Calculated properties

Formula; Symmetry; System; Functional; Remark; Result; experiment
triclinic indium aluminum gallium selenide (In2AlGaSe6); #1; uniaxial strain ε = +0.75% along [001]; PBEsol0; -; theoretical VBM–CBM gap 2.55 eV; -
MgErIr4; F-43m; -; SCAN+rVV10; -; theoretical VBM–CBM gap 0.00 eV; -
monoclinic magnesium cadmium zinc selenide (MgCd3Zn2Se6); #8; (001)-plane biaxial strain: -1.5%; DFT (PBEsol); -; "directionally averaged hole effective mass (harmonic mean) 0.252 m_e; total energy per atom referenced to zero strain 2.836 meV per atom; ⟨σ∥⟩ (tension positive) -1.092 GPa"; -
trigonal lutetium copper arsenide (LuCu2As2); #164; -; DFT (PBEsol); -; "density 8.589 g cm⁻³; average nearest-neighbor distance 2.475 angstrom; unit cell dimension a 3.995 angstrom; lattice constant c 6.320 angstrom; mean distance between the lutetium site and the 6 closest atoms 2.820 angstrom"; -
tetragonal intermetallic IrCoIn2; #123; -; r2SCAN meta-GGA; -; "density 12.42 g cm⁻³; average nearest-neighbor distance 2.732 angstrom; unit cell dimension a 3.149 angstrom; lattice constant c 6.480 angstrom; mean distance between the indium site and the 14 closest atoms 2.937 angstrom"; -
tetragonal silver aluminum gallium selenide (Ag2AlGaSe4); #82; -; PBEsol+SOC; -; directionally averaged hole effective mass (harmonic mean) 0.289 m_e; -
cubic thallium vanadium nitride (TlVN2); #227; -; HSE06 hybrid DFT; -; lowest ω_opt(Γ) (< 0 if imaginary) -106.6 cm-1; -
monoclinic As2B5N3; #8; (001)-plane biaxial strain: +2%; r2SCAN meta-GGA; -; "total energy per atom referenced to zero strain 10.30 meV per atom; ⟨σ∥⟩ (tension positive) 9.347 GPa"; -
tetragonal intermetallic FeGa4Al; #140; uniaxial strain ε = +3% along [110]; DFT (PBEsol); -; net spin moment 0.08 Bohr magnetons per atom; -
rhombohedral vanadium lead oxide (VPbO2); #166; ↑↑↓↓ spin order; HSE06 hybrid DFT; doubtful; energy relative to the ferromagnetically initialized solution -50.01 meV per V atom; -
rhombohedral intermetallic Ta2NbMo3; #166; -; r2SCAN meta-GGA; -; "D(E) averaged from about 0.2 eV below to about 0.2 eV above EF 0.636 states/eV per atom; Voigt–Reuss–Hill shear modulus 73.46 GPa; Young's modulus (Voigt–Reuss–Hill average) 199.2 GPa; C11 341.1 GPa; C12 193.5 GPa; C13 167.7 GPa"; -
triclinic zinc aluminum tin nitride (ZnAl2SnN4); #1; -; DFT (PBEsol); -; ΔEf -0.70 eV atom⁻¹; -
tetragonal intermetallic HfMo7; #123; -; MACE-MPA-0 (machine-learned potential); -; "Voigt–Reuss–Hill shear modulus 105.5 GPa; Young's modulus (Voigt–Reuss–Hill average) 282.4 GPa; C11 426.5 GPa; C12 260.9 GPa; C13 189.2 GPa; C33 481.8 GPa"; -
Ru3NiAl4; Cmmm; -; r2SCAN meta-GGA; -; theoretical VBM–CBM gap 0.00 eV; -
trigonal AlAs4Ga5Sb2; #156; (0001)-plane biaxial strain: -2.4%; PET-OMat-S (machine-learned potential); -; volume 24.9 A^3/atom; -
Mg2FeCu3; R-3m; -; DFT (PBEsol); not the ground state; "D(E) averaged from about 0.2 eV below to about 0.2 eV above EF 0.714 states/eV per atom; DOS spin polarization near EF -54.02 %; largest local magnetic moment (spin contribution) 2.339 μB"; -
monoclinic yttrium scandium niobium carbide (YScNb3C4); #8; biaxially strained by +2.4% in the (001) plane, cell otherwise fixed; r2SCAN meta-GGA; -; "average nearest-neighbor distance 2.201 angstrom; minimum distance from Sc to its nearest neighbors 2.280 angstrom; longest Sc bond length in the first coordination shell 2.483 angstrom"; -
tetragonal GeIr2Ni2Si; #99; -; HSE06 hybrid DFT; -; "D(E) averaged from about 0.2 eV below to about 0.2 eV above EF 0.610 states/eV per atom; Voigt–Reuss–Hill shear modulus 60.82 GPa; Young's modulus (Voigt–Reuss–Hill average) 168.8 GPa; C11 292.3 GPa; C12 240.6 GPa; C13 201.7 GPa"; -
ZrTiSe4; P2/m; -3% uniaxial strain along [010]; HSE06+D3(BJ); -; theoretical VBM–CBM gap 0.00 eV; -
monoclinic indium aluminum antimonide (In3Al2Sb5); #12; -; DFT (PBEsol); -; D(E) averaged from about 0.2 eV below to about 0.2 eV above EF 0.550 states/eV per atom; -
BaCu2O2; I41/amd; +1% uniaxial strain along [001]; rigid-ion Morse (force field); doubtful: it relaxed to a cell whose proportions differ from the given one's by over 8%; "total energy per atom referenced to zero strain 0.569 meV per atom; uniaxial stress (+ tensile, − compressive) 1.123 GPa"; -
1T-tin diselenide; -; (10-10)-plane biaxial strain: -0.75%; HSE06+D3; -; "theoretical smallest valence-to-conduction band gap at the same k-point 1.917 eV; directionally averaged hole effective mass (harmonic mean) 0.411 m_e; total energy per atom referenced to zero strain 0.264 meV per atom; ⟨σ∥⟩ (tension positive) -0.497 GPa"; unstrained SnSe2 (P-3m1): smallest direct gap 1.62 eV (optical measurement)
monoclinic AsGa3In2P4; #8; uniaxial strain ε = -2% along [100]; MACE-MPA-0 (machine-learned potential); -; volume 23.4 A^3/atom; -
tetragonal hafnium ruthenium palladium phosphide (Hf2RuPdP2); #115; -; PET-OMat-S (machine-learned potential); -; lowest ω_opt(Γ) (< 0 if imaginary) 95.39 cm-1; -